Compound; Space group; expt.; Functional; Result
C13H11CuN3O5S; P1; -; hybrid DFT (HSE06); computed smallest direct gap 3.53 eV
Cl2 Cs1 I1; R3̄m, rhombohedral; -; hybrid DFT (HSE06); "computed smallest direct gap 3.59 eV; computed band-gap energy (incl. SOC) 3.17 eV; computed spin-orbit-corrected direct band-gap energy 3.40 eV"
BaP; P-62m; -; hybrid DFT (HSE06); "computed smallest direct gap 1.31 eV; computed band-gap energy (incl. SOC) 1.25 eV"
B3 H12 La1; Fm3̄c, cubic; -; hybrid DFT (HSE06); "computed smallest direct gap 6.08 eV; computed band-gap energy (incl. SOC) 6.02 eV"
BIBO (BiB₃O₆); -; band gap = 4.55 eV (single crystal); hybrid DFT (HSE06); "computed smallest direct gap 5.85 eV; computed band-gap energy (incl. SOC) 4.85 eV; computed spin-orbit-corrected direct band-gap energy 5.14 eV"
Li1 Nb1 O3; C2/m, monoclinic; "Li1 Nb1 O3 (R3c): smallest direct gap = 4.12 eV (optical absorption); Li1 Nb1 O3 (trigonal, R3c): band gap = 4.2 eV (single crystal)"; hybrid DFT (HSE06); "computed smallest direct gap 5.29 eV; computed band-gap energy (incl. SOC) 5.16 eV"
H9 Na1 Rb1 Re1; Pnma, orthorhombic; -; hybrid DFT (HSE06); "computed smallest direct gap 6.64 eV; computed band-gap energy (incl. SOC) 6.40 eV; computed spin-orbit-corrected direct band-gap energy 6.42 eV"
Au1 Ba1 La1 Te3; Pnma, orthorhombic; -; hybrid DFT (HSE06); "computed smallest direct gap 1.38 eV; computed band-gap energy (incl. SOC) 1.17 eV; computed spin-orbit-corrected direct band-gap energy 1.17 eV"